rhombohedral SnGeO3 (R-3); r²SCAN+rVV10; bulk modulus 48 GPa
α-bismuth(I) bromide (C2/m); r²SCAN+rVV10; bulk modulus 19 GPa
NiAs-type NbS (P63/mmc); r²SCAN+rVV10; bulk modulus 192 GPa
L12 Mn3Ge; r²SCAN; bulk modulus 84 GPa [measured: Mn3Ge (hexagonal kagome, antiferromagnetic, P63/mmc): bulk modulus = 65.9 GPa (single crystal, 300 K, resonant ultrasound spectroscopy)]